MS2 run on MnTlCs₂F₆ (space group No. 225) finished: electronic density of states near the Fermi level (within about 0.2 eV) = 0.343 states/eV per atom, spin polarisation near the Fermi level = 100 %, largest local magnetic moment (spin contribution) = 3.701 μ_B
RPBE run on AlRuLa₂O₆ (space group No. 12) finished: electronic density of states near the Fermi level (within about 0.2 eV) = 0.458 states/eV per atom, spin polarisation near the Fermi level = -94.39 %, largest local magnetic moment (spin contribution) = 0.711 μ_B
rev-vdW-DF2 run on PtSnTe₄ (space group No. 10), -1% strain applied along the [010] axis finished: electronic density of states near the Fermi level (within about 0.2 eV) = 0.362 states/eV per atom
WC run on L12 NiFe₃ (space group No. 221) finished: electronic density of states near the Fermi level (within about 0.2 eV) = 1.408 states/eV per atom, average band velocity magnitude at EF = 2.590 10⁵ m/s, spin polarisation near the Fermi level = 16.94 %, largest local magnetic moment (spin contribution) = 1.818 μ_B
DFT-PBE run on ZrWNbS₆, two-dimensional (2D) nanosheet finished: electronic density of states near the Fermi level (within about 0.2 eV) = 0.473 states/eV per atom
DFT-PBEsol run on CoPdSi2 (space group P21), +2.4% uniaxial strain along [100], other dimensions held finished: electronic density of states near the Fermi level (within about 0.2 eV) = 0.436 states/eV per atom, E_strain = 5.547 meV/atom, axial stress under uniaxial loading (tensile positive) = 5.776 GPa
DFT-PBEsol run on ZnGeAs2 (space group R3m) finished: electronic density of states near the Fermi level (within about 0.2 eV) = 0.160 states/eV per atom, average band velocity magnitude at EF = 4.880 10⁵ m/s, relative energy vs. the I-42d polymorph = 59.02 meV/atom
DFT (LDA) run on Sn₂Cu₃Ni₃ (space group No. 38), (100)-plane biaxial strain: +2.4% finished: electronic density of states near the Fermi level (within about 0.2 eV) = 0.580 states/eV per atom
DFT (LDA) run on GaSe (space group No. 216) finished: electronic density of states near the Fermi level (within about 0.2 eV) = 0.693 states/eV per atom, average band velocity magnitude at EF = 4.373 10⁵ m/s, relative energy vs. the P-6m2 polymorph = 403.9 meV/atom
DFT (LDA) run on IrCu2Al3 (space group Fmm2) finished: electronic density of states near the Fermi level (within about 0.2 eV) = 0.332 states/eV per atom
DFT-PBE run on SnAu₂In (space group No. 216), in the unit cell of AgAu₂Sn finished: electronic density of states near the Fermi level (within about 0.2 eV) = 0.458 states/eV per atom, average band velocity magnitude at EF = 11.17 10⁵ m/s
DFT (LDA) run on NiPtGeSi (space group No. 4), -0.75% strain applied along the [100] axis finished: electronic density of states near the Fermi level (within about 0.2 eV) = 0.392 states/eV per atom, E_strain = 0.322 meV/atom, axial stress under uniaxial loading (tensile positive) = -0.747 GPa
DFT-r2SCAN run on Pb₂GeSi₅ (space group No. 8), -3% strain applied along the [010] axis finished: electronic density of states near the Fermi level (within about 0.2 eV) = 0.071 states/eV per atom, E_strain = 8.160 meV/atom, axial stress under uniaxial loading (tensile positive) = -3.484 GPa
DFT (LDA) run on TiTaW2Mo4 (space group P4/mmm), +0.75% biaxial strain in the (001) plane finished: electronic density of states near the Fermi level (within about 0.2 eV) = 0.562 states/eV per atom, E_strain = 2.551 meV/atom, average in-plane stress (tensile positive) = 3.852 GPa
PW91 run on B2 ScRu (space group Pm-3m) finished: electronic density of states near the Fermi level (within about 0.2 eV) = 0.913 states/eV per atom, average band velocity magnitude at EF = 5.252 10⁵ m/s
DFT-PBE run on CrLaGe₃ (space group No. 194), ferromagnetic configuration finished: electronic density of states near the Fermi level (within about 0.2 eV) = 0.399 states/eV per atom, spin polarisation near the Fermi level = -40.35 %, largest local magnetic moment (spin contribution) = 1.535 μ_B [experimental value: CrLaGe3 (hexagonal BaNiO3-type, P63/mmc): ordered moment = 1.25 μB (for Cr)]